We ran MACE-MPA-0 (machine-learned potential) on WGeSi (space group P4mm) and found that its modulus of rigidity (Hill average) is 155.7 GPa, its E_Hill is 379.3 GPa, its c11 is 408.7 GPa, its c12 is 159.3 GPa, its c13 is 118.1 GPa and its c33 is 408.7 GPa. When alpha-gallium nitride ([0001] axis strained uniaxially by +2%) is calculated with GGA-PBE, the E_strained − E_unstrained is 4.767 meV atom⁻¹ and the uniaxial stress (tension positive) is 6.342 GPa. When Ga5BP6 (space group P3m1) is calculated with GFN1-xTB (tight binding), the mean atomic volume is 20.8 Å³/atom. When ordered Ga0.6Al0.4N (space group R3m) ((0001) in-plane biaxial strain of +1.5%) is calculated with PET-OMat-S (machine-learned potential), the mean atomic volume is 11.6 Å³/atom. We ran DFT-LDA on Ni2ZnGe (space group Fm-3m) and found that its c44 is 89.34 GPa and its Poisson's ratio (Hill) is 0.395. We ran PET-MAD-S 1.6 (machine-learned potential) on CsAuCuCl3 (space group Ama2) ([100] axis strained uniaxially by -0.8%) and found that its E_strained − E_unstrained is 0.163 meV atom⁻¹ and its uniaxial stress (tension positive) is -0.230 GPa. We ran PET-MAD-S 1.6 (machine-learned potential) on ordered Ta0.4Nb0.6N (space group R-3m) and found that its mean atomic volume is 10.8 Å³/atom. We ran GGA-PBE on Mo2Fe (space group Fmmm) and found that its spin polarisation of the electronic states near the Fermi level is 4.45 % and its largest atomic spin magnetic moment is 2.207 μB. In the lab, unstrained MnB (Pnma) shows a volume of 8.58 Å³/atom (diffraction). We ran GGA-PBEsol on FeB-type manganese monoboride (space group Pnma) ((001) in-plane biaxial strain of +3%) and found that its mean atomic volume is 8.4 Å³/atom. When In3P2As (space group Cc) ([001] axis strained uniaxially by +0.5%) is calculated with PET-OMat-S+D3(BJ) (machine-learned potential), the mean atomic volume is 26.6 Å³/atom. When 4H-silicon carbide ((0001) in-plane biaxial strain of +3%) is calculated with AM05, the E_strained − E_unstrained is 32.20 meV atom⁻¹ and the average in-plane normal stress (+ tensile, − compressive) is 15.88 GPa. When Ta3W3C5 (space group Cm) is calculated with SCAN, the calculated band gap is 0.00 eV. When niobium nitride (space group P63mc) is calculated with PET-OMat-S (machine-learned potential), the total energy with respect to the NaCl-type structure is 179.5 meV atom⁻¹. When In3P2Sb (space group I-4m2) is calculated with TPSS, the formation enthalpy is -0.11 eV/atom. We ran rigid-ion Morse (force field) on Zr2GeO6 (space group P-3m1) (remark: without LO-TO splitting) and found that its highest optical phonon frequency at Γ is 756 cm^-1. When L12 Pt3Zn (space group Pm-3m) (under uniaxial strain of +3% in the [001] direction, other dimensions fixed) is calculated with AM05, the N(E) within ~0.2 eV of E_F is 0.945 states/eV per atom. We ran RPBE on PtCo3SiS2 (space group R-3m) and found that its N(E) within ~0.2 eV of E_F is 0.728 states/eV per atom, its spin polarisation of the electronic states near the Fermi level is 6.29 % and its largest atomic spin magnetic moment is 0.683 μB. When LiCoPO4 (space group R-3) is calculated with GGA-PBE (remark: not the ground state), the mass per unit volume is 3.327 g cm⁻³, the mean nearest-neighbour (NN) spacing is 1.664 Å, the unit-cell parameter a is 4.869 Å, the lattice constant c is 23.46 Å and the average distance from the Co site to its 6 nearest neighbors is 2.117 Å. We ran SevenNet-0 (machine-learned potential) on Mg6S5Se (space group P3m1) (+2% biaxial strain in the (10-10) plane) and found that its mean atomic volume is 24.2 Å³/atom. We ran GGA-PBE on Ag2SnWS6 (space group R3) and found that its calculated band gap is 0.00 eV. We ran GGA-PBE on MoRuN2 (space group Cmc21) ((001) in-plane biaxial strain of +1%) and found that its unit-cell parameter a is 5.746 Å, its length of lattice vector b is 9.853 Å, its lattice constant c is 5.740 Å, its mass per unit volume is 9.199 g cm⁻³, its mean nearest-neighbour (NN) spacing is 2.063 Å and its shortest Mo–neighbor distance in the first coordination shell is 2.062 Å. When ordered GeSe0.5Te0.5 (space group Cm) (+3.6% shear, axes [100] and [010]) is calculated with PBEsol+SOC (remark: doubtful: a label or description may not fit the structure that was computed), the calculated minimum direct band gap is 0.483 eV. We ran GGA-PBEsol on InGaAl2Sb4 (space group P3m1) ((0001) in-plane biaxial strain of -3%) and found that its mean atomic volume is 29.1 Å³/atom. When Ga4As3Bi (space group Pmm2) (at 4 GPa) is calculated with GGA-PBEsol, the unit-cell parameter a is 4.033 Å, the length of lattice vector b is 8.086 Å, the lattice constant c is 5.716 Å, the mass per unit volume is 6.348 g cm⁻³, the mean nearest-neighbour (NN) spacing is 2.442 Å and the shortest As–neighbor distance in the first coordination shell is 2.399 Å.